Computed values

| formula | space group | system | functional | remark | result | experimental value |
|---|---|---|---|---|---|---|
| copper stannate | Ibca | - | r²SCAN+U | - | magnetic moment 0.00 Bohr magnetons per atom | - |
| LiPtSn₂ | P-3m1 | NM calculation | r2SCAN | - | D_calc 7.86 g/cc; cohesive energy (E_coh) 3.82 eV per atom; DOS(EF) 0.453 per eV per atom | - |
| Fe₈Ti₃O₁₆ | Cc | - | r²SCAN+U | the magnetic order is undecided | maximum atomic magnetic moment μ_max 3.88 Bohr magnetons; saturation magnetic polarisation Js 0.00 T; min(E_non-FM) − EFM -59.8 meV per magnetic atom | - |
| Gd₂PdAuSe₅ | P2₁/m | - | r²SCAN+rVV10 | - | average volume per atom 21.7 Å³ per atom | - |
| InRhTiO₅ | R3m | - | r2SCAN | - | average volume per atom 11.9 Å³ per atom | - |
| half-Heusler lithium zinc phosphide (111) | - | - | r2SCAN | may be polar | E_surf 0.72 J m-2 | - |
| TlYbZnCl₇ | P-1 | - | r2SCAN | - | formation enthalpy -1.62 eV per atom | - |
| MgRu3Sb3 | P21/c | - | r²SCAN+rVV10 | - | theoretical electronic band gap 0.00 eV | - |
| Ta₈Fe₁₆Zn₃Ge₅ | P4/mmm | - | r2SCAN | - | shear modulus 95 GPa; tensile modulus 239 GPa | - |
| Ag₂Cu₃O₆ | P-1 | - | r2SCAN | - | formation energy ΔEcp relative to the most competing phases 52 meV per atom; DOS(EF) 0.38 per eV per atom | - |
| MgBeS₂ | P3m1 | - | r²SCANh | - | theoretical smallest direct gap 4.53 eV; D_calc 2.41 g/cc; formation energy ΔEcp relative to the most competing phases 175 meV per atom | - |
| Co₂Pd₂Zn₉ | I-43m | - | r2SCAN | the magnetic order is undecided | magnetic moment 0.00 Bohr magnetons per atom | - |
| chromium(II) sulfide | P6₃/mmc | - | r2SCAN | - | maximum atomic magnetic moment μ_max 3.34 Bohr magnetons; saturation magnetic polarisation Js 0.00 T; modulus of the electron spin polarization P(EF) 0.00 %; min(E_non-FM) − EFM -85 meV per magnetic atom | CrS (C2/c): ordered moment 3.4 μB (for Cr, 77 K) |
| BaCdOS | I-4m2 | - | HSE06 | - | theoretical smallest direct gap 2.73 eV | - |
| CaNi₄Ga₂ (110) | P4₂/mnm | NM calculation | r2SCAN | - | E_surf 1.32 J m-2 | - |
| NbMoSn2 | P2/c | - | r2SCAN | - | D_calc 6.94 g/cc; formation energy ΔEcp relative to the most competing phases 56 meV per atom; cohesive energy (E_coh) 4.68 eV per atom; DOS(EF) 0.33 per eV per atom | - |
| BiIr₂O₇ | C2/c | - | r²SCAN+rVV10 | the magnetic order is undecided | maximum atomic magnetic moment μ_max 0.32 Bohr magnetons; saturation magnetic polarisation Js 0.00 T; modulus of the electron spin polarization P(EF) 0.00 %; min(E_non-FM) − EFM -3 meV per magnetic atom | - |
| CsSr₄YAs₄ | P6₃/mmc | - | r2SCAN | - | D_calc 3.94 g/cc; formation energy ΔEcp relative to the most competing phases 296 meV per atom; cohesive energy (E_coh) 3.39 eV per atom | - |
| V₂Fe₄BeSi (111) | P4/mmm | NM calculation | PBEsol | - | E_surf 3.57 J m-2 | - |
| Ni6Ga3SiAs2 | Pmn21 | - | r2SCAN | - | D_calc 7.82 g/cc; cohesive energy (E_coh) 4.26 eV per atom; DOS(EF) 0.298 per eV per atom | - |
| Fe₃TiO₆ | C2/m | - | r²SCAN+U | - | formation enthalpy -1.98 eV per atom | - |
| hexagonal bismuth phosphate (21-30) | P3₁21 | - | r2SCAN | - | E_surf 0.64 J m-2 | - |
| B6Sb | R-3m | - | r²SCAN+rVV10 | - | D_calc 4.31 g/cc; formation energy ΔEcp relative to the most competing phases -1 meV per atom; cohesive energy (E_coh) 5.80 eV per atom | - |
| Ag2Se | P4/nmm | - | r²SCAN+rVV10 | - | average volume per atom 19.5 Å³ per atom | Ag2Se (P212121): volume 19.80 Å³/atom (diffraction) |
| K₄Fe₃GaO₈ | Cc | - | PBE0 | - | maximum atomic magnetic moment μ_max 3.75 Bohr magnetons; saturation magnetic polarisation Js 0.00 T; min(E_non-FM) − EFM -147 meV per magnetic atom | - |
| TiNbS | P4/nmm | - | r2SCAN | - | D_calc 5.57 g/cc; formation energy ΔEcp relative to the most competing phases 74 meV per atom; cohesive energy (E_coh) 5.72 eV per atom; DOS(EF) 0.55 per eV per atom | - |
| BiAlO3 | P21 | - | G0W0 with spin-orbit coupling | - | theoretical electronic band gap 4.57 eV | - |
| Hf₂GeN₄ | Pmma | - | r2SCAN | - | magnetic moment 0.00 Bohr magnetons per atom | - |
| Hf₇Si | C2/m | - | r2SCAN | - | formation enthalpy -0.24 eV per atom | - |
| Cs2BaBr4 | I-42d | - | HSE06 | - | theoretical smallest direct gap 5.39 eV | - |
| Cs4CdSbAs | R3m | - | r2SCAN | - | formation enthalpy -0.57 eV per atom | - |
| CaMn₄C₄ (310) | I4/m | - | r2SCAN | - | E_surf 1.69 J m-2 | - |